{"compound": "AuCuSbBi", "space_group": "P3m1, trigonal", "method": "r2SCAN meta-GGA", "remark": "doubtful", "average vF [10⁵ m/s]": 8.124}
{"compound": "BiSbO4", "space_group": "P2_1/c, monoclinic", "method": "PBE+D4", "remark": "without LO-TO splitting", "top zone-centre optical mode [cm^-1]": 705, "measured": "BiSbO4 (C2/c): highest zone-centre phonon = 783 cm⁻¹ (powder, Raman)"}
{"compound": "wurtzite ZnS", "space_group": "P6_3mc, hexagonal", "system": "(0001)-plane biaxial strain: -2.4%", "method": "GGA-PBE", "static dielectric constant": 8.8, "measured": "unstrained ZnS (zincblende, F-43m): static permittivity = 8.1"}
{"compound": "B1 LiCl", "system": "under uniaxial strain of +1.6% in the [001] direction", "method": "GGA-PBE", "E(ε) − E(0) [meV/atom]": 0.493, "uniaxial stress (tension positive) [GPa]": 0.565}
{"compound": "NaYSeTe", "space_group": "R3m, rhombohedral", "method": "GGA-PBE", "calculated density [g/cm^3]": 4.571, "avg. NN distance rNN [Å]": 2.996, "a-axis length [Å]": 4.275, "cell length c [Å]": 21.92, "⟨d⟩ from the Y site to its 6 NNs [Å]": 2.990}
{"compound": "SiSn", "space_group": "R3m, rhombohedral", "method": "PET-OMat-S (machine-learned potential)", "mean atomic volume [Å3/atom]": 28.0}
{"compound": "zinc-blende GaN", "method": "PET-OMAD-S (machine-learned potential)", "mean atomic volume [Å3/atom]": 11.4, "measured": "GaN (P63mc): volume = 11.52 Å³/atom (diffraction)"}
{"compound": "VN", "space_group": "Fm-3m", "method": "GGA-PBEsol", "Poisson's ratio (Voigt–Reuss–Hill average)": 0.284, "longitudinal wave velocity of the polycrystalline aggregate [km/s]": 9.519, "S-wave velocity of the polycrystalline material [km/s]": 5.231, "elastic Debye temperature θD [K]": 852.5, "measured": "Debye temperature = 527 K (NaCl type, 298 K, diffraction, X-ray Debye-Waller factors); VN (Fm-3m): Poisson's ratio = 0.256 (film, VRH average of measured elastic constants)"}
{"compound": "Bi2O2Te", "space_group": "I4/mmm", "method": "DFT-LDA", "electronic density of states near the Fermi level (within about 0.2 eV) [states/eV per atom]": 0.056}
{"compound": "Ga2SbBN4", "space_group": "P-6m2, hexagonal", "method": "r2SCAN meta-GGA", "remark": "doubtful: it includes the strain energy of another functional's geometry", "formation energy per atom [eV atom⁻¹]": 0.82}
{"compound": "Sc2NiSe4", "space_group": "Fd-3m, cubic", "method": "GGA-PBE", "remark": "not the ground state", "mean atomic volume [Å3/atom]": 23.1}
{"compound": "RuNi2Cu", "space_group": "P-6m2, hexagonal", "method": "PET-OMat-S (machine-learned potential)", "Voigt–Reuss–Hill shear modulus [GPa]": 79.18, "Young's modulus (Voigt–Reuss–Hill average) [GPa]": 209.1, "elastic constant C11 [GPa]": 309.8, "elastic constant C12 [GPa]": 145.0, "elastic constant C13 [GPa]": 130.3, "elastic constant C33 [GPa]": 313.0}
{"compound": "MnSe", "space_group": "P6_3/mmc, hexagonal", "system": "at 8 gigapascals", "method": "r2SCAN meta-GGA", "remark": "not the ground state", "electronic density of states near the Fermi level (within about 0.2 eV) [states/eV per atom]": 0.266, "average vF [10⁵ m/s]": 3.574, "spin polarization near the Fermi level [%]": 0.37, "largest local magnetic moment (spin contribution) [μB]": 4.417}
{"compound": "RuO2", "system": "sheet", "method": "MACE-MPA-0 (machine-learned potential)", "formation energy per atom [eV atom⁻¹]": -0.90}
{"compound": "BN", "system": "sheet, biaxial strain ε∥ = +2.4%", "method": "r2SCAN meta-GGA", "E(ε) − E(0) [meV/atom]": 33.30, "mean in-plane 2D stress (positive = tensile) [N/m]": 7.904}
{"compound": "Zr2TaNbSi4", "space_group": "P2/m, monoclinic", "system": "(100)-plane biaxial strain: +2%", "method": "PET-OMAD-S (machine-learned potential)", "E(ε) − E(0) [meV/atom]": 4.109, "mean biaxial stress (tension positive) [GPa]": 1.883}
{"compound": "ZrMoCSi", "space_group": "R3m, rhombohedral", "method": "DFT-LDA", "remark": "doubtful: it includes the strain energy of another functional's geometry", "formation energy per atom [eV atom⁻¹]": -0.45}
{"compound": "NaSr2Fe3O6", "space_group": "Fmmm, orthorhombic", "method": "PBE+U", "magnetic moment [Bohr magnetons per atom]": 0.00}
{"compound": "PbGeSiN4", "space_group": "Pm", "method": "GGA-PBE", "remark": "doubtful: it includes the strain energy of another functional's geometry", "formation energy per atom [eV atom⁻¹]": 0.24}
{"compound": "CoAgCu2", "space_group": "P2, monoclinic", "method": "GGA-PBEsol", "electronic density of states near the Fermi level (within about 0.2 eV) [states/eV per atom]": 0.835, "spin polarization near the Fermi level [%]": -61.75, "largest local magnetic moment (spin contribution) [μB]": 1.601}
{"compound": "NbTi3O8", "space_group": "P2/m, monoclinic", "system": "[010], [001] shear strain component = +1.5%", "method": "RPBE", "calculated energy gap [eV]": 0.00}
{"compound": "ZrSe2", "space_group": "P4_2/nmc, tetragonal", "method": "DFT-LDA", "formation energy per atom [eV atom⁻¹]": -1.14}
{"compound": "SnSSe", "system": "sheet", "method": "HSEsol", "calculated energy gap [eV]": 1.63}
{"compound": "Sn3Ge3N8", "space_group": "C2", "system": "+0.5% uniaxial strain along [100]", "method": "RPBE", "calculated energy gap [eV]": 0.63}